Computed values

* intermetallic La2Ni4ZnTl3 (P-4m2): PBEsol theoretical band gap E_g 0.00 eV
* lead metaantimonate (Pmma): M08-SO theoretical band gap E_g 6.43 eV; vs lab value: PbSb2O6 (P-31m): optical gap 3.54 eV (taking the edge as indirect, at an unstated temperature, by diffuse reflectance, on a powder)
* MnPb4Se2Te3 (I4mm), (001)-plane biaxial strain: +2.4%: TPSSh (remark: not the ground state) theoretical band gap E_g 0.88 eV
* LiTiCoSn (F-43m), on the lattice of LiTiRhSn: optPBE-vdW theoretical band gap E_g 0.85 eV
* CdLi2SiTe4 (I-42m): LDA theoretical band gap E_g 1.11 eV
* hafnium nitride (P6_3/mmc), -0.75% [0001] uniaxial strain: MS-PBEl theoretical band gap E_g 0.00 eV; vs lab value: unstrained HfN (Fm-3m): band gap 0 eV (a metal, no gap)
* C2N2O6S2 (C2/c): RS-DDH theoretical band gap E_g 7.19 eV
* ordered Ga0.75Al0.25As0.75Sb0.25 (R3m), (0001)-plane biaxial strain: +1.2%: r2SCAN theoretical band gap E_g 0.24 eV
* HgGeSe (Pmn2_1), (001)-plane biaxial strain: +2.4%: LDA theoretical band gap E_g 0.00 eV
* Au5Al3 (P4/mmm): PBEsol+D3 theoretical band gap E_g 0.00 eV
* intermetallic Ti2Ru3Ni2Al3 (P4mm): LDA theoretical band gap E_g 0.00 eV
* ordered Sc0.5In0.25Ga0.25N (Ima2), pressure: 2.5 GPa: HSE06 theoretical band gap E_g 3.05 eV